{"formula": "tetragonal In₅As₃Sb₂", "sg": "#119", "experimental value": "InAs0.6Sb0.4 (random alloy without CuPt ordering, F-43m): band gap = 0.12 eV (film, 13 K, photoluminescence)", "xc": "revPBE0", "calculated minimum direct energy gap [eV]": 0.620}
{"formula": "In4NP2Sb", "sg": "P-4m2", "xc": "SevenNet-l3i5 (machine-learned potential)", "remark": "without LO-TO splitting", "highest-frequency Γ mode without LO–TO splitting [cm-1]": 375}
{"formula": "Ta2Mo", "sg": "Fmmm", "xc": "PBEsol", "electronic DOS in a window of about ±0.2 eV centered on the Fermi energy [states/eV per atom]": 0.888, "average vF [10⁵ m/s]": 5.928, "shear modulus (VRH average) [GPa]": 73.32, "E_VRH [GPa]": 198.6, "orientationally averaged unscreened plasma frequency [eV]": 7.918, "orientationally averaged ρλ figure of merit [10⁻¹⁶ Ω m²]": 5.650}
{"formula": "monoclinic AsSI", "sg": "#11", "xc": "LDA", "calculated electronic band gap [eV]": 1.31}
{"formula": "rhombohedral CoV₃Hf₂", "sg": "#166", "case": "-1% uniaxial strain along [11-20]", "xc": "HSEsol", "calculated electronic band gap [eV]": 0.00}
{"formula": "tetragonal RhSc₄Mg₃", "sg": "#123", "xc": "PBEsol", "E_form [eV/atom]": -0.26}
{"formula": "orthorhombic PbHgAg₂Se₂Te₂", "sg": "#42", "xc": "PET-OMAD-S (machine-learned potential)", "bulk elastic modulus [GPa]": 43}
{"formula": "tetragonal ThSiSe", "sg": "#139", "case": "+1.5% shear strain between [110] and [001]", "xc": "HSE12s", "calculated electronic band gap [eV]": 0.00}
{"formula": "CsScSe2", "sg": "R-3m", "case": "on the lattice of CsScS2", "xc": "HSE06", "calculated minimum direct energy gap [eV]": 2.934}
{"formula": "trigonal WVS₂Te₂", "sg": "#156", "xc": "rVV10", "bulk elastic modulus [GPa]": 46}
{"formula": "orthorhombic SrBaSi₄", "sg": "#20", "xc": "r2SCAN", "mean bond length at the Sr site for 8-fold coordination [Å]": 3.323}
{"formula": "orthorhombic Sn₄In₄AgCu", "sg": "#38", "xc": "PBEsol", "theoretical density [g/cm³]": 7.881, "mean nearest-neighbour (NN) spacing [Å]": 3.023, "unit-cell parameter a [Å]": 4.629, "b lattice parameter [Å]": 4.487, "cell length c [Å]": 22.43, "mean bond length at the Ag site for 12-fold coordination [Å]": 3.024}
{"formula": "tetragonal V₄Zr₃HfGe₄", "sg": "#107", "xc": "r2SCAN", "remark": "without LO-TO splitting", "highest-frequency Γ mode without LO–TO splitting [cm-1]": 317}
{"formula": "hexagonal CuCaP", "sg": "#194", "xc": "AM05", "E_form [eV/atom]": -0.87}
{"formula": "rhombohedral VCu₃S₃Se", "sg": "#160", "xc": "MACE-MPA-0 (machine-learned potential)", "volume [Å³/atom]": 20.6}
{"formula": "monoclinic PbGeSi₄", "sg": "#8", "xc": "PET-OMat-S (machine-learned potential)", "bulk elastic modulus [GPa]": 65}
{"formula": "orthorhombic Mo₄TaN₅", "sg": "#38", "xc": "PBEsol", "remark": "without LO-TO splitting", "highest-frequency Γ mode without LO–TO splitting [cm-1]": 611}
{"formula": "triclinic ZnPSeS₂", "sg": "#2", "xc": "HSE06+D3", "calculated electronic band gap [eV]": 2.93}
{"formula": "Mg3CdTe4", "sg": "P-43m", "experimental value": "Mg3CdTe4 (alloy, F-43m): band gap = 2.8 eV (film)", "xc": "PBEsol", "calculated minimum direct energy gap [eV]": 1.812}
{"formula": "rhombohedral B₄PAsSb₂", "sg": "#160", "xc": "optB88-vdW", "hole effective mass (harmonic mean over directions) [m_0]": 0.239}
{"formula": "monoclinic BiSc₂SbSe₄Te₂", "sg": "#8", "xc": "rVV10", "E_form [eV/atom]": -0.91}
{"formula": "hexagonal PdTiGe", "sg": "#189", "case": "+1% uniaxial strain along [11-20]", "xc": "HSE06", "calculated electronic band gap [eV]": 0.00}
{"formula": "orthorhombic Cu₃Ru", "sg": "#47", "xc": "TM", "volume [Å³/atom]": 12.0}
{"formula": "orthorhombic SnPb₃S₄", "sg": "#38", "case": "+1.6% biaxial strain in the (001) plane", "xc": "LDA", "volume [Å³/atom]": 24.8}